First-principles data

We ran HISS on Cd2Al [No. 189] (keeping the Ag2Al lattice) (remark: doubtful: differences from other cells or methods may come from unequal k-meshes, smearings or other settings) and found that its DOS near EF (about ±0.2 eV) is 0.295 states/eV per atom. We ran r2SCAN on CaAuZn2Si [No. 107] (-2.4% axial strain in the [100] direction) and found that its DOS near EF (about ±0.2 eV) is 0.302 states/eV per atom, its elastic strain energy is 4.291 meV atom⁻¹ and its tension-positive uniaxial stress is -2.761 GPa. We ran r2SCAN+SOC on WMoRu3Ag3 [Amm2] and found that its DOS near EF (about ±0.2 eV) is 0.575 states/eV per atom. When CaPdGa2Ge [No. 107] is calculated with HSE12, the DOS near EF (about ±0.2 eV) is 0.218 states/eV per atom. We ran PBEsol on tungsten aluminum boride MAB phase and found that its DOS near EF (about ±0.2 eV) is 0.213 states/eV per atom, its polarization-averaged intraband plasma energy is 3.525 eV and its product of resistivity and electron mean free path, averaged over directions is 21.75 10⁻¹⁶ Ω m². We ran r2SCAN on In5PAs2Sb2 [No. 160] and found that its DOS near EF (about ±0.2 eV) is 0.032 states/eV per atom. When PdCu2Ag [No. 123] is calculated with PBEsol, the DOS near EF (about ±0.2 eV) is 0.266 states/eV per atom, the Voigt–Reuss–Hill shear modulus is 48.49 GPa, the aggregate Young's modulus Y (VRH) is 132.1 GPa, the elastic stiffness constant C11 is 221.2 GPa, the elastic stiffness constant C12 is 113.3 GPa and the elastic stiffness constant C13 is 149.6 GPa. We ran r2SCAN on ZrMoC2 [No. 160] and found that its DOS near EF (about ±0.2 eV) is 0.662 states/eV per atom. When Hf3TiRh2 [No. 99] ((001) plane strained biaxially by -1.5%) is calculated with TASK, the DOS near EF (about ±0.2 eV) is 0.547 states/eV per atom. We ran HSE06 on AlGe [No. 8] and found that its DOS near EF (about ±0.2 eV) is 0.180 states/eV per atom and its average electron speed at the Fermi level is 11.79 10⁵ m/s. We ran PBEsol on CaLaAu2As2 [No. 164] and found that its DOS near EF (about ±0.2 eV) is 0.415 states/eV per atom, its Voigt–Reuss–Hill shear modulus is 31.61 GPa, its aggregate Young's modulus Y (VRH) is 83.24 GPa, its elastic stiffness constant C11 is 150.7 GPa, its elastic stiffness constant C12 is 73.88 GPa and its elastic stiffness constant C13 is 52.16 GPa. When Ta2Se [No. 129] (+1.6% axial strain in the [100] direction) is calculated with optB88-vdW, the DOS near EF (about ±0.2 eV) is 0.637 states/eV per atom, the elastic strain energy is 2.479 meV atom⁻¹ and the tension-positive uniaxial stress is 2.674 GPa. We ran r2SCAN on Cs2NaZnF6 [No. 225] (under an applied pressure of 4 GPa) (remark: doubtful: the average over energy may be far from the value at the Fermi level itself, and can even change the other way) and found that its DOS near EF (about ±0.2 eV) is 0.892 states/eV per atom. When B2 nickel monoaluminide [No. 221] (strained +4.5% in shear between [110] and [001]) is calculated with LDA, the DOS near EF (about ±0.2 eV) is 0.396 states/eV per atom, the average electron speed at the Fermi level is 7.294 10⁵ m/s, the elastic strain energy is 10.10 meV atom⁻¹ and the shear stress component is 6.246 GPa. When BaMgAu2Ga [No. 119] is calculated with AM05, the DOS near EF (about ±0.2 eV) is 0.511 states/eV per atom. We ran r2SCAN on RuRhGa2 [No. 123] and found that its DOS near EF (about ±0.2 eV) is 0.298 states/eV per atom, its average electron speed at the Fermi level is 7.155 10⁵ m/s, its Voigt–Reuss–Hill shear modulus is 102.9 GPa, its aggregate Young's modulus Y (VRH) is 267.4 GPa, its elastic stiffness constant C11 is 358.3 GPa and its elastic stiffness constant C12 is 150.7 GPa. When CaAg3Si2 [No. 65] is calculated with HSE06, the DOS near EF (about ±0.2 eV) is 0.260 states/eV per atom. When Nb3Ni [No. 223] is calculated with MS-B86bl, the DOS near EF (about ±0.2 eV) is 1.111 states/eV per atom. When BaAu2Si2 [No. 139] is calculated with vdW-DF2, the DOS near EF (about ±0.2 eV) is 0.432 states/eV per atom, the Voigt–Reuss–Hill shear modulus is 18.86 GPa, the aggregate Young's modulus Y (VRH) is 51.01 GPa, the elastic stiffness constant C11 is 64.45 GPa, the elastic stiffness constant C12 is 52.73 GPa and the elastic stiffness constant C13 is 49.07 GPa. When TiAg5 [No. 189] is calculated with HSE06, the DOS near EF (about ±0.2 eV) is 0.631 states/eV per atom. We ran HSE06+D3(BJ) on Hf2TaSe4Te2 [No. 156] (-1% axial strain in the [1-100] direction) and found that its DOS near EF (about ±0.2 eV) is 0.301 states/eV per atom, its elastic strain energy is 0.705 meV atom⁻¹ and its tension-positive uniaxial stress is -0.980 GPa. When AgSb [No. 225] is calculated with LDA, the DOS near EF (about ±0.2 eV) is 0.476 states/eV per atom, the average electron speed at the Fermi level is 11.89 10⁵ m/s, the polarization-averaged intraband plasma energy is 9.182 eV and the product of resistivity and electron mean free path, averaged over directions is 7.296 10⁻¹⁶ Ω m². We ran TM on ScZrNi2 [No. 225] and found that its DOS near EF (about ±0.2 eV) is 0.887 states/eV per atom and its average electron speed at the Fermi level is 3.892 10⁵ m/s. When Zr4CN3 [No. 38] is calculated with PBEsol, the DOS near EF (about ±0.2 eV) is 0.645 states/eV per atom, the Voigt–Reuss–Hill shear modulus is 100.8 GPa, the aggregate Young's modulus Y (VRH) is 263.6 GPa, the Poisson's ratio νH in the Hill approximation is 0.307, the speed of sound (longitudinal, polycrystalline) is 7.172 km/s and the polycrystalline transverse sound velocity is 3.783 km/s. We ran r2SCAN on MnFe5P [No. 123] (remark: doubtful: it relaxed to a cell whose proportions differ from the given one's by over 8%) and found that its DOS near EF (about ±0.2 eV) is 0.627 states/eV per atom, its spin polarization ratio near the Fermi energy is -46.01 % and its largest on-site spin moment is 3.729 μ_B. We ran LAK on Cu3Au-type Mn3Ge ((001) plane strained biaxially by -1%) and found that its DOS near EF (about ±0.2 eV) is 0.981 states/eV per atom, its average electron speed at the Fermi level is 3.702 10⁵ m/s, its spin polarization ratio near the Fermi energy is -62.58 % and its largest on-site spin moment is 3.895 μ_B. Experiment gives unstrained Mn3Ge (Pm-3m) an ordered moment of 0.87 μB (powder, for Mn, saturation magnetisation per Mn). When InBNAs [No. 160] is calculated with r2SCAN, the DOS near EF (about ±0.2 eV) is 0.028 states/eV per atom. When InRhPdZn [No. 216] (keeping the CdRhPdZn lattice) is calculated with HSE06, the DOS near EF (about ±0.2 eV) is 0.374 states/eV per atom and the average electron speed at the Fermi level is 6.562 10⁵ m/s. When ZrNi5 [No. 65] (+1.6% axial strain in the [010] direction) is calculated with OFR2, the DOS near EF (about ±0.2 eV) is 1.034 states/eV per atom, the elastic strain energy is 0.912 meV atom⁻¹ and the tension-positive uniaxial stress is 2.012 GPa. We ran r2SCAN on W2Ge [No. 164] and found that its DOS near EF (about ±0.2 eV) is 0.506 states/eV per atom, its average electron speed at the Fermi level is 6.252 10⁵ m/s, its polarization-averaged intraband plasma energy is 6.442 eV, its intraband plasma frequency ωp (E ∥ ab) is 5.449 eV, its unscreened plasma frequency along c is 8.070 eV and its product of resistivity and electron mean free path, averaged over directions is 9.193 10⁻¹⁶ Ω m². We ran MS1 on V2Fe [No. 69] and found that its DOS near EF (about ±0.2 eV) is 0.853 states/eV per atom, its average electron speed at the Fermi level is 3.858 10⁵ m/s, its spin polarization ratio near the Fermi energy is 37.05 % and its largest on-site spin moment is 1.742 μ_B. When HfNb2TaC4 [No. 10] is calculated with LDA, the DOS near EF (about ±0.2 eV) is 0.329 states/eV per atom.